Static dielectric constant, by material and method

monoclinic DyNbO4. Calculations give 19.4 with r²SCAN and 18.3 with r2SCAN0. In the lab it is 17.8 (ceramic, microwave frequency (GHz)).

spinel CoGa2O4. Calculations give 10.4 with r2SCAN+U, with HSE06's ε∞. Experiment gives 9.2 (spinel).

DyAlO3 perovskite. Calculations give 16.3 with PBE0, 16.3 with r²SCAN and 16.1 with r2SCAN+rVV10. In the lab it is 17.6 (ceramic, at 10 GHz) and 18 (perovskite, ceramic, at microwave frequency).

SnTe3O8 (Ia-3). Calculations give 64.5 with r²SCAN. Measurements give 32 (ceramic, microwave, about 4 GHz, 12% porosity) and 37.3 (ceramic, microwave frequency).

4H-SiC (P63mc). Calculations give 10.6 with PBEsol, 10.46 with LDA and 10.55 with PBE. Measurements give 10.2 (4H) and 10 (4H, 300 K).

polar Dion–Jacobson phase CsNdNb2O7. Calculations give 23.1 with r²SCAN. In the lab it is 55 (n=2 Dion-Jacobson layered perovskite, polar orthorhombic P21am, ceramic, 300 K, impedance spectroscopy).

beta-GaSe (P63/mmc). Calculations give 8.86 with r2SCAN and r2SCAN+rVV10 and 8.9 with r2SCAN+rVV10. Experiment gives 6.18 (hexagonal, along c) and 10.6 (hexagonal, in the basal plane).

chrysoberyl (BeAl2O4). Calculations give 8.76 with LDA, 9.58 with PBE and 9.12 with PBEsol. Experiment gives 8.93 (chrysoberyl).

fluorite CeO2. Calculations give 26.73 with LDA, 28.3 with PBEsol and 27.8 with HSE06. Experiment gives 26 (bulk), 23 (microwave dielectric resonator), 22 (ceramic) and 21.2 (293 K, at 0.5 to 1.5 MHz).

double perovskite Sm2MgTiO6. Calculations give 22.7 with r2SCAN+U. Experiment gives 25 (ceramic, at 10 GHz).

CaLa4Ti4O15 (P-3c1). Calculations give 80.4 with PBEsol and 79.8 with r²SCAN. Measurements give 41 (hexagonal perovskite, ceramic, at microwave frequency).

1T-ZrS2. Calculations give 33 with PBE, 25.6 with PBE0 and 36.9 with LDA. Experiment gives 34.5 (CdI2 type, in the basal plane, 298 K, infrared reflectance).

anhydrite II (CaSO4). Calculations give 7.125 with PBEsol and 6.64 with r²SCAN. Experiment gives 6.5 (anhydrite) and 6.6 (anhydrite).

zinc-blende SiC. Calculations give 9.49 with PBE0, 9.8 with r²SCAN and 9.6 with HSE06. Measurements give 9.7 (3C, 300 K) and 10 (3C).

SrIn2O4 (Pnma). Calculations give 12.9 with r2SCANh, 14.55 with PBEsol and 13.27 with r²SCAN. Experiment gives 12.3 (polycrystal, 96.5% dense, microwave dielectric measurement) and 11.2 (polycrystal, infrared reflectivity).

zinc-blende InP. Calculations give 12 with HSE06, 12.5 with r²SCAN and 14.3 with LDA. Experiment gives 12.5 (cubic, 298 K).